Formula & Symmetry & observed & Theory & Remark & ΔHf [eV atom⁻¹] \\
\hline
Sn4S5Se3 & P3m1 & - & optB88-vdW & doubtful: it includes the strain energy of another functional's geometry & -0.13 \\
HfTa5C6 & No. 12 & - & DFT-PBE & - & -0.73 \\
Ta8CN7 & Pm & - & DFT-r2SCAN & - & -0.88 \\
AgCuSnBi & P3m1 & - & DFT-PBE & - & 0.05 \\
Pb3SiGe4 & No. 156 & - & DFT-r2SCAN & doubtful: it includes the strain energy of another functional's geometry & 0.28 \\
ordered MoS0.25Se0.25Te1.5 & No. 6 & - & rev-vdW-DF2 & - & -0.39 \\
TiO2 & P3221 & TiO2 (phase not stated): formation enthalpy -944.7 kJ/mol (298 K) & DFT (LDA) & - & -3.17 \\
NaYF4 & R-3m & NaYF4 (alloy, P-6): formation enthalpy -2311 kJ/mol (298 K, oxide melt solution calorimetry) & DFT-PBE & doubtful: it includes the strain energy of another functional's geometry & -3.65 \\